Simulation summary

1. VTaNbC3 (space group I4mm): PET-OMAD-S (machine-learned potential) shear modulus (Hill average) 163.8 GPa, Young's modulus (Hill average) 412.8 GPa, elastic constant C11 521.8 GPa, elastic constant C12 234.9 GPa, elastic constant C13 138.1 GPa, elastic constant C33 525.4 GPa
2. PtIrW₂ (space group Pmm2): r2SCAN meta-GGA volume 15.0 Å³ per atom
3. Cu₂La (space group P6/mmm): DFT (PBEsol) volume 19.8 Å³ per atom [observed: volume 20.76 Å³/atom (diffraction)]
4. AuCs (space group Pm3̄m), -1% (001) biaxial strain: PET-OMat-S (machine-learned potential) volume 41.2 Å³ per atom [observed: unstrained AuCs (Pm-3m): volume 38.60 Å³/atom (293 K, diffraction)]